Simulation summary

orthorhombic bismuth selenide (Bi₂Se₃) (Pnma, No. 62), +1% (100) biaxial strain; PBE+D3(BJ); strain energy per atom: 1.297 meV per atom; average in-plane normal stress (+ tensile, − compressive): 0.759 GPa
trigonal ordered In₀.₅Sc₀.₅N (P3m1, No. 156), +1% [11̄00] uniaxial strain; rev-vdW-DF2; electron effective mass: 0.20 m0
rhombohedral Al₅Ir (R3̄c, No. 167), -1.6% (0001) biaxial strain; RPBE; electronic density of states near the Fermi level (within about 0.4 eV): 0.392 states/eV per atom; strain energy per atom: 6.490 meV per atom; average in-plane normal stress (+ tensile, − compressive): -4.518 GPa
hexagonal Ni₆HfSi₆ (P6/mmm, No. 191); PBE; highest spin magnetic moment among all atomic sites: 0.000 Bohr magnetons
tetragonal PbLiAs (P4₂/mmc, No. 131); PBE; cell volume per atom: 29 Å^3/atom
HgCd4Te5 (I-4); vdW-DF-cx (remark: doubtful: it includes the strain energy of another functional's geometry); E_form: -0.3 eV per atom
TiSSe, sheet; WC; electronic density of states near the Fermi level (within about 0.2 eV): 0.268 states/eV per atom
WSSe, freestanding sheet; RPBE (remark: doubtful); ionization energy: 5.8 eV
orthorhombic InAl₂Sc₃N₆ (Pmm2, No. 25); LDA (remark: doubtful: it includes the strain energy of another functional's geometry); E_form: -1.6 eV per atom
trigonal zinc silicon nitride (ZnSiN₂) (P3m1, No. 156), +1.2% (0001) biaxial strain; PBE; softest optical mode frequency at q = 0 (negative if unstable): 165.7 cm^-1
trigonal VMoS₃Te (P3m1, No. 156), -1.2% (0001) biaxial strain; LDA; highest spin magnetic moment among all atomic sites: 0.000 Bohr magnetons
tetragonal Nb₂Ta₂TiN₅ (I4/mmm, No. 139); PET-OMAD-S (machine-learned potential) (remark: without LO-TO splitting); maximum zone-center phonon frequency (no LO-TO splitting): 608 cm^-1
M'-dysprosium tantalate, +1% (010) biaxial strain; PBEsol; cell volume per atom: 12 Å^3/atom [lab value: unstrained DyTaO4 (P2/c): volume 12.36 Å³/atom (diffraction)]
orthorhombic Ni₃Ta; PBEsol; cell volume per atom: 12 Å^3/atom [lab value: volume 12.34 Å³/atom (diffraction)]
tetragonal PbBaO₂S (P4/mmm, No. 123); PBE+D3 (remark: doubtful); electronic density of states near the Fermi level (within about 0.2 eV): 0.300 states/eV per atom
CuPt-ordered Ga₀.₅Al₀.₅As, +3% [11̄00] uniaxial strain; PBE+D3(BJ); strain energy per atom: 6.853 meV per atom; uniaxial stress σ (positive in tension): 3.225 GPa
cubic tin disulfide (SnS₂) (Fd3̄m, No. 227), +1% (001) biaxial strain, out-of-plane dimension fixed; PBE (remark: doubtful); relative permittivity εr (electronic contribution, averaged over directions): 6.963 [lab value: unstrained SnS2 (P-3m1): electronic permittivity 5.7 (along c, infrared reflectivity)]
Ni (Fm-3m); PBE; density ρ: 8.962 g/cm3; mean nearest-neighbour (NN) spacing: 2.487 angstrom; lattice constant a: 3.517 angstrom; avg. NN distance at the Ni site (12 neighbors): 2.487 angstrom [lab value: density 8.9 g/cm³ (fcc, 298 K), a = 3.518 Å (fcc)]
orthorhombic ordered Sn₀.₂₅Si₀.₇₅O₂ (Pmm2, No. 25), +2% [001] uniaxial strain; r2SCAN; electron effective mass: 0.33 m0
In7AlP7As (Pm), +1.5% biaxial strain in the (001) plane; PBEsol; directionally averaged hole effective mass (harmonic mean): 0.129 m0; strain energy per atom: 4.756 meV per atom; average in-plane normal stress (+ tensile, − compressive): 2.011 GPa
trigonal Pb₂Co₂RuMn (P3̄m1, No. 164); PET-OMat-S (machine-learned potential); C44: 35.59 GPa
orthorhombic ordered Sn₀.₁Si₀.₄Ge₀.₅ (Imm2, No. 44), -2% (001) biaxial strain; PBEsol; strain energy per atom: 8.311 meV per atom; average in-plane normal stress (+ tensile, − compressive): -2.851 GPa
trigonal AlGaInN₃ (P3m1, No. 156); LDA; incompressibility: 176 GPa
orthorhombic V₃TaO₈ (Amm2, No. 38), -0.5% [010] uniaxial strain; r2SCAN; net magnetic moment μ: 0.3 μB per atom
Pb2CdSn3Te6 (P4/mmm), -0.5% uniaxial strain along [110]; MACE-MPA-0 (machine-learned potential); cell volume per atom: 33 Å^3/atom
tetragonal Ni₃Co₃Mn₂ (P4̄m2, No. 115), +2% [001] uniaxial strain; TPSS; net magnetic moment μ: 1.4 μB per atom
tetragonal Ni₂Na₂KF₇ (I4/mmm, No. 139); PBE+U; lattice constant a: 4.020 angstrom; c lattice constant: 19.86 angstrom
trigonal WSeTe (P3̄m1, No. 164), P3̄m1-ordered, unlike-pair fraction 14%; rev-vdW-DF2; E_form: -0.3 eV per atom
tetragonal ordered Ge₀.₂Si₀.₈C (I4̄m2, No. 119), +1.2% [110] uniaxial strain; WC (remark: doubtful: it includes the strain energy of another functional's geometry); strain energy per atom: 1.026 meV per atom
tetragonal Zr₃Pb₂CaO₉ (P4mm, No. 99); PBEsol; cell volume per atom: 14 Å^3/atom
ScGaN2 (R-3m); PBEsol; softest optical mode frequency at q = 0 (negative if unstable): 134.7 cm^-1; relative permittivity εr (electronic contribution, averaged over directions): 8.986
monoclinic SnGeSb₂Te₅ (Cm, No. 8), +2% [001] uniaxial strain; HSE03; calculated bandgap energy: 0.0 eV